Simulation summary

Rb₂NaScSb₂ [Ibam] by r2SCAN+rVV10 → cell volume per atom 36.3 Å3/atom
C5H6F6O2 [P1] by r2SCAN+rVV10 → cell volume per atom 9.0 Å3/atom; vs observed: volume = 9.93 Å³/atom (283 K, diffraction)
Y₃Mg₃IrPt₂ [P-62m] by r²SCAN → cell volume per atom 21.0 Å3/atom
Sc₆Ir₅Ag [Immm] by r²SCAN → cell volume per atom 17.0 Å3/atom